Computed values

GaLuO3 in C2/m by DFT-PBE → V/N 13.2 Å^3/atom
ordered Sn0.5Ge0.5 in I212121, under biaxial strain of -1.6% in the (001) plane by DFT-PBEsol → V/N 28.0 Å^3/atom
NbSeS in P-6m2 by PBE+D3(BJ) → V/N 20.0 Å^3/atom
TiTaN2 in P3m1 by DFT-PBEsol → V/N 12.3 Å^3/atom
GaAlAsSb in P3m1 by PBE+D3 → V/N 26.6 Å^3/atom
SrSnS3 in Amm2, at 1.5 GPa by DFT-PBE → V/N 24.8 Å^3/atom
WMo6C7 in P-6m2 by MACE-MPA-0 (machine-learned potential) → V/N 10.3 Å^3/atom
ordered In0.2Ga0.8P in R3m, at 1.5 GPa by DFT-PBEsol → V/N 20.8 Å^3/atom
BaAl4 in I4/mmm by optB86b-vdW → V/N 23.5 Å^3/atom
ordered Zr0.5Ti0.5O2 in C2/m, uniaxial strain ∥ [010]: +2.4% by DFT-PBEsol → V/N 13.4 Å^3/atom
MgY2Te4 in P-6m2, under biaxial strain of +2% in the (0001) plane by revPBE → V/N 42.9 Å^3/atom
Ti2N2O in Cmc21 by MACE-MPA-0 (machine-learned potential) → V/N 16.9 Å^3/atom
CdZn3S3Se in R3m, uniaxial strain ∥ [0001]: -0.5% by PET-OMat-S (machine-learned potential) → V/N 22.4 Å^3/atom
rock-salt BaO in Fm-3m, at 2 GPa by rigid-ion Morse (force field) → V/N 20.1 Å^3/atom
WMoCo6 in P-6m2, -0.5% biaxial strain in the (0001) plane by EAM (force field) → V/N 12.1 Å^3/atom
HfTa3O8 in P4/mmm by DFT-r2SCAN → V/N 10.4 Å^3/atom
Re3Ga in Cmcm, at 6 GPa by PET-OMat-S (machine-learned potential) → V/N 14.8 Å^3/atom
TiS in P63/mmc by vdW-DF-C09 → V/N 14.5 Å^3/atom [expt.: volume = 15.18 Å³/atom (diffraction)]
Hf2SnSiO8 in I-4m2 by MACE-MPA-0 (machine-learned potential) → V/N 12.3 Å^3/atom
CdMnSeTe in Cm, -0.75% uniaxial strain along [100] by DFT-PBEsol → V/N 28.5 Å^3/atom
Ca2BiNbO6 in P4/mmm by DFT-PBE → V/N 15.2 Å^3/atom
PdAg2Sn in Fm-3m by rVV10 → V/N 18.7 Å^3/atom
BiScO3 in R3c, at 5 GPa by SevenNet-0 (machine-learned potential) → V/N 13.4 Å^3/atom [expt.: BiScO3 (C2) at ambient pressure: volume = 13.73 Å³/atom (diffraction)]
paraelectric LiNbO3 in R-3c by PBE+rVV10L → V/N 11.0 Å^3/atom [expt.: volume = 10.29 Å³/atom (diffraction)]